Simulation summary

With r2SCAN+D3(BJ)-ATM, we obtain for Ge₂H₆O₂Te [Cmcm] (remark: without LO-TO splitting) a highest Γ-point phonon frequency of 2225 cm^-1.
With DFT (PBEsol), we obtain for FeNb₂O₉Pb₃ [P3̄m1] (remark: without LO-TO splitting) a highest Γ-point phonon frequency of 762 cm^-1.
With PET-MAD-S 1.6 (machine-learned potential), we obtain for As₂BaSb [C2/m] (remark: without LO-TO splitting) a highest Γ-point phonon frequency of 231 cm^-1.
Calculations on CrF₆Sb [R3̄] with SevenNet-l3i5 (machine-learned potential) (remark: without LO-TO splitting) yield a highest Γ-point phonon frequency of 520 cm^-1.
With DFT (PBEsol), we obtain for Cu₁₁Rh [C2/m] (remark: without LO-TO splitting) a highest Γ-point phonon frequency of 267 cm^-1.
Calculations on Cr₂F₇K [Cmmm] with DFT (PBEsol) (remark: not the ground state; without LO-TO splitting) yield a highest Γ-point phonon frequency of 525 cm^-1.
With r2SCAN meta-GGA, we obtain for tetragonal magnesium fluoride (remark: without LO-TO splitting) a highest Γ-point phonon frequency of 518 cm^-1. Measurements on MgF2 (P42/mnm) find a highest zone-centre phonon of 511.2 cm⁻¹ (rutile, single crystal, 300 K, Raman spectroscopy).
Calculations on Al₄CoNi₃ [P4/mmm] with PET-OMat-S (machine-learned potential) (remark: without LO-TO splitting) yield a highest Γ-point phonon frequency of 365 cm^-1.
With rVV10, we obtain for C8H6BrN3O2 [P-1] (at 4 GPa) (remark: without LO-TO splitting) a highest Γ-point phonon frequency of 3129 cm^-1.
Calculations on AsS₄Sc₆ [Cmcm] with SevenNet-l3i5 (machine-learned potential) (remark: without LO-TO splitting) yield a highest Γ-point phonon frequency of 369 cm^-1.
With HISS, we obtain for HfK₂Li₂Te₄ [C2/m] (remark: without LO-TO splitting) a highest Γ-point phonon frequency of 377 cm^-1.
With SevenNet-l3i5+D3(BJ) (machine-learned potential), we obtain for GaIn₄N₆Y [P3] (remark: without LO-TO splitting) a highest Γ-point phonon frequency of 581 cm^-1.
With rVV10, we obtain for C₄H₂N₂O₄ [P2₁/c] (remark: without LO-TO splitting) a highest Γ-point phonon frequency of 3178 cm^-1.
With PET-OMat-S (machine-learned potential), we obtain for AlGd₂GeNi₈ [Immm] (remark: without LO-TO splitting) a highest Γ-point phonon frequency of 381 cm^-1.
Calculations on MnFe8Pd3 [Pmmm] with SevenNet-0 (machine-learned potential) (remark: without LO-TO splitting) yield a highest Γ-point phonon frequency of 264 cm^-1.
With DFT (PBEsol), we obtain for O₆Os₂Sr [P6₃/mcm] (remark: without LO-TO splitting) a highest Γ-point phonon frequency of 655 cm^-1.
With vdW-DF-cx, we obtain for a two-dimensional structure of MgSSeSn (remark: without LO-TO splitting) a highest Γ-point phonon frequency of 444 cm^-1.
With SevenNet-0 (machine-learned potential), we obtain for Al₅Zn [Cmmm] (remark: without LO-TO splitting) a highest Γ-point phonon frequency of 225 cm^-1.
Calculations on Al₂CoIr₂MoTi₂ [P4̄m2] with r2SCAN meta-GGA (remark: doubtful; without LO-TO splitting) yield a highest Γ-point phonon frequency of 358 cm^-1.
Calculations on PdNbSe [P213] with MACE-MPA-0 (machine-learned potential) (remark: without LO-TO splitting) yield a highest Γ-point phonon frequency of 198 cm^-1.
With r2SCAN+D3(BJ), we obtain for C₈H₈Fe₂N₈O₄S₂ [P1̄] (remark: doubtful: a label or description may not fit the structure that was computed; without LO-TO splitting) a highest Γ-point phonon frequency of 3215 cm^-1.
With DFT (PBEsol), we obtain for Cs4MgCdSn2 [C2/m] (remark: without LO-TO splitting) a highest Γ-point phonon frequency of 286 cm^-1.
With MACE-MPA-0 (machine-learned potential), we obtain for GdGeLaN₂O₂ [P3m1] (remark: without LO-TO splitting) a highest Γ-point phonon frequency of 974 cm^-1.
Calculations on Al₄Cu₃La₂Mg [P4̄m2] with PET-OMAD-S (machine-learned potential) (remark: doubtful: it relaxed to a cell whose proportions differ from the given one's by over 8%; without LO-TO splitting) yield a highest Γ-point phonon frequency of 327 cm^-1.